Crystal	Symmetry	System	expt.	Theory	Remark	Result
BaLaFe2O6	#225	uniaxial [111] strain of -1%	-	WC	-	total magnetic moment per atom 0.7 μB/atom
orthorhombic SiS2	#72	-2.25% [010] uniaxial strain, lateral dimensions fixed	-	PET-MAD-S 1.6+D3(BJ) (machine-learned potential)	-	strain energy per atom 0.656 meV per atom; uniaxial stress σ (positive in tension) -0.371 GPa
Hg2CuP	#63	-	-	PET-OMat-S (machine-learned potential)	doubtful: it relaxed to a cell whose proportions differ from the given one's by over 8%	lowest zone-centre optic mode frequency (negative when imaginary) -25.94 cm-1
Ta3SbO10	#99	under 3 GPa	-	DFT (PBEsol)	-	theoretical direct gap Eg,dir 1.718 eV
In2BP3	#156	-	-	SCAN	-	mean atomic volume 21 Å³/atom
VWSSe3	P3m1	on the lattice of NbWSSe3	-	DFT (PBEsol)	-	total magnetic moment per atom 0.1 μB/atom
Nb3WS4Se4	-	two-dimensional (2D) nanosheet	-	DFT (LDA)	-	length of lattice vector a 6.620 Å; mean nearest-neighbour (NN) spacing 2.452 Å; thickness d from the bottommost to the topmost atom 3.337 Å; shortest S nearest-neighbour distance 2.399 Å; maximum distance from S to its first-shell neighbors 2.444 Å
Sc2Ni2Sn	P4/mbm	+0.75% uniaxial strain along [001]	-	DFT (PBE)	-	theoretical energy gap 0.0 eV
InSn	#221	-	-	revPBE	doubtful: it includes the strain energy of another functional's geometry	ΔE relative to C2/m 18.15 meV per atom
HfMn6Ge4Si2	#191	-	-	DFT (PBE)	-	mean atomic volume 14 Å³/atom
PdNiSi	#38	-	-	DFT (PBEsol)	-	mean density of states in a window of roughly ±0.2 eV centred on EF 0.253 states/eV per atom
TaTiW2	#47	-	-	DFT (PBEsol)	-	bulk modulus K 243 GPa
Zn2SeTe	Pm	-2.25% biaxial strain in the (001) plane	-	SCAN	-	reciprocal of the direction-averaged inverse hole effective mass 0.243 m₀
Pb5C4Ge	#160	-	-	DFT (PBEsol)	-	length of lattice vector a 3.824 Å; lattice constant c 49.09 Å; calculated density 9.266 g/cm3; mean nearest-neighbour (NN) spacing 2.332 Å; shortest Pb nearest-neighbour distance 2.261 Å; maximum distance from Pb to its first-shell neighbors 2.335 Å
InVS2Se2	#8	uniaxial [001] strain of +1.5%	-	PBE+D3(BJ)	-	mean atomic volume 22 Å³/atom
Mo2S3Se	-	sheet	-	r2SCAN+rVV10	doubtful	VBM depth below vacuum 5.8 eV
IrVO3	R3c	-	-	SevenNet-0 (machine-learned potential)	not the ground state	VRH shear modulus G 44.65 GPa; Hill-averaged Young's modulus 125.2 GPa; single-crystal elastic constant C11 267.2 GPa; single-crystal elastic constant C12 193.2 GPa; single-crystal elastic constant C13 186.2 GPa; single-crystal elastic constant C33 247.4 GPa
Zr2Si	I4/mcm	+4.5% biaxial strain in the (001) plane, other dimensions held	-	DFT (PBEsol)	-	mean density of states in a window of roughly ±0.2 eV centred on EF 0.499 states/eV per atom; strain energy per atom 68.81 meV per atom; mean biaxial stress (tension positive) 11.97 GPa
ordered Cd0.5Zn0.5Te	#156	-	-	DFT (PBEsol)	without LO-TO splitting	highest optical phonon frequency at Γ 186 cm-1
V2MnFe	P4/mmm	-	-	SevenNet-l3i5 (machine-learned potential)	-	single-crystal elastic constant C44 36.34 GPa; Poisson's ratio from the Hill-averaged bulk and shear moduli 0.421; longitudinal acoustic velocity (polycrystalline average) 6.358 km s⁻¹; transverse elastic wave velocity in the polycrystal 2.351 km s⁻¹; Debye characteristic temperature from elastic data 348.6 K
TaPtS2Se2	#164	+1% (0001) biaxial strain	-	PBE+D3(BJ)	-	mean atomic volume 20 Å³/atom
Cd2ZnTe3	Cm	Cm order	-	bond-order (force field)	-	transverse elastic wave velocity in the polycrystal 1.776 km s⁻¹; Debye characteristic temperature from elastic data 186.8 K
GaInN2	R-3m	-	-	DFT (PBE)	-	mean atomic volume 11 Å³/atom
ordered Ga0.5Al0.5BN2	#38	-	-	vdW-DF-cx	-	theoretical direct gap Eg,dir 3.214 eV
ZrTi2N3	#65	-	-	DFT (PBE)	doubtful: it includes the strain energy of another functional's geometry	energy difference ΔE with respect to the I4/mmm ordered configuration 9.243 meV per atom
In2PAs	P3m1	-	-	DFT (LDA)	-	mean atomic volume 26 Å³/atom
Sr2CuO3	#71	uniaxial [010] strain of -1.5%	unstrained Sr2CuO3 (Immm): volume 14.54 Å³/atom (diffraction)	DFT (PBEsol)	-	mean atomic volume 14 Å³/atom
NaMgAlSe3	#15	-	-	DFT (PBEsol)	-	ΔHf -0.9 eV per atom
ZrRu2Nb2N5	Imm2	-	-	DFT (LDA)	doubtful: it includes the strain energy of another functional's geometry	ΔHf -1.1 eV per atom
TiO2(B)	-	-	TiO2 (anatase, I41/amd): hole mass 0.8 m_e (298 K)	GFN1-xTB (tight binding)	doubtful	reciprocal of the direction-averaged inverse hole effective mass 3.035 m₀
ZrPtSe4	#164	+1.6% biaxial (0001) strain at constant perpendicular cell length	-	PBE+D3(BJ)	-	mean density of states in a window of roughly ±0.2 eV centred on EF 0.168 states/eV per atom; strain energy per atom 5.656 meV per atom; mean biaxial stress (tension positive) 2.558 GPa
ordered CuInS1.5Se0.5	#5	-	-	DFT (PBE)	-	lowest zone-centre optic mode frequency (negative when imaginary) 73.03 cm-1